{"compound": "Tl2SnS3", "space_group": "C2/m", "method": "HSE06, corrected for spin-orbit coupling", "formation energy per atom [eV atom⁻¹]": -0.39}
{"compound": "double perovskite barium nickel tungstate", "method": "PBE+U", "a-axis length [angstrom]": 8.169, "experiment": "a = 8.075 Å (polycrystal, powder X-ray diffraction)"}
{"compound": "CdI2-type titanium dichloride", "method": "MS2", "a-axis length [angstrom]": 3.663, "c [angstrom]": 6.290, "experiment": "a = 3.56 Å"}
{"compound": "post-perovskite CaPtO3", "method": "vdW-DF3-opt2", "c33 [GPa]": 316, "c44 [GPa]": 69.0, "c66 [GPa]": 88.9}
{"compound": "tetragonal thallium indium diselenide", "space_group": "I4/mcm", "method": "LAK, Reuss's bound, as under hydrostatic pressure", "compression modulus [GPa]": 23}
{"compound": "tetragonal RhSn2", "space_group": "I4/mcm", "method": "rVV10", "formation energy per atom [eV atom⁻¹]": -0.33}
{"compound": "tetragonal BTO", "space_group": "P4mm", "method": "r²SCAN+rVV10", "formation energy per atom [eV atom⁻¹]": -3.49, "experiment": "formation enthalpy = -1641 kJ/mol (tetragonal)"}
{"compound": "CrB-type ZrPt", "method": "B3LYP", "formation energy per atom [eV atom⁻¹]": -1.33, "experiment": "formation enthalpy = -190 kJ/mol"}
{"compound": "MnAl2O4 spinel", "space_group": "Fd-3m", "method": "DFT-PBE", "remark": "in its own antiferromagnetic order", "net magnetization [μB/atom]": 0.00}
{"compound": "RhSi", "space_group": "P21/c", "method": "BLYP", "volume [Å^3/atom]": 14.4, "experiment": "volume = 13.04 Å³/atom (diffraction)"}
{"compound": "trigonal cesium bismuth bromide (Cs3Bi2Br9)", "space_group": "P-3m1", "method": "LAK", "formation energy per atom [eV atom⁻¹]": -1.40}
{"compound": "cubic Cu12Sb4S13", "space_group": "I-43m", "method": "hybrid DFT (HSE06)", "volume [Å^3/atom]": 19.4, "experiment": "volume = 19.00 Å³/atom (295 K, diffraction)"}
{"compound": "TlCl", "space_group": "Pm-3m", "system": "on the r2SCAN+rVV10 structure", "method": "QSGW", "calculated smallest direct band-gap energy Eg,dir [eV]": 4.28, "experiment": "smallest direct gap = 3.41 eV (CsCl structure, 4.2 K, X6+ to X6-)"}
{"compound": "olivine-type lithium nickel phosphate", "method": "r²SCAN+D3", "spin moment of nickel [μB]": 1.67, "experiment": "ordered moment = 2.2 μB (for Ni, give or take 0.2, at 5 K, by neutron diffraction, on a single crystal)"}
{"compound": "orthorhombic antimony triselenide", "method": "DFT-PBEsol", "formation energy per atom [eV atom⁻¹]": -0.26, "experiment": "formation enthalpy = -127 kJ/mol (orthorhombic)"}
{"compound": "spinel FeCr2S4", "space_group": "Fd-3m", "method": "PBE0", "formation energy per atom [eV atom⁻¹]": -1.04, "experiment": "formation enthalpy = -488.4 kJ/mol (powder, 298.15 K, solid-state galvanic cell EMF)"}
{"compound": "tetragonal pentavanadium trisilicide (V5Si3)", "space_group": "I4/mcm", "method": "BLYP", "volume [Å^3/atom]": 13.5, "experiment": "volume = 13.21 Å³/atom (diffraction)"}
{"compound": "tetragonal SrAuSi3", "space_group": "I4mm", "method": "DFT (LDA)", "volume [Å^3/atom]": 18.6}
{"compound": "filled skutterudite LaRu4P12", "method": "DFT (r2SCAN)", "a-axis length [angstrom]": 8.081, "experiment": "a = 8.06 Å (powder)"}
{"compound": "monoclinic Na2In2GeSe6", "space_group": "Cc", "method": "PBE0", "calculated Eg [eV]": 3.16, "experiment": "band gap = 2.47 eV (monoclinic)"}
{"compound": "zinc-blende cadmium sulphide", "method": "HSEsol", "c33 [GPa]": 79.2, "c44 [GPa]": 28.3, "c66 [GPa]": 28.3}
{"compound": "alpha-CsCl", "space_group": "Pm-3m", "method": "PBE0", "calculated smallest direct band-gap energy Eg,dir [eV]": 7.15, "experiment": "band gap = 8.4 eV (approximate, exciton absorption not clearly separated, optical absorption)"}
{"compound": "hübnerite (manganese(II) tungstate)", "method": "MS2", "spin moment of manganese [μB]": 4.02, "experiment": "ordered moment = 4.5 μB (wolframite, monoclinic P2/c, for Mn, 9 K, neutron diffraction)"}
{"compound": "spinel zinc gallate", "space_group": "Fd-3m", "method": "B3LYP", "volume [Å^3/atom]": 10.6}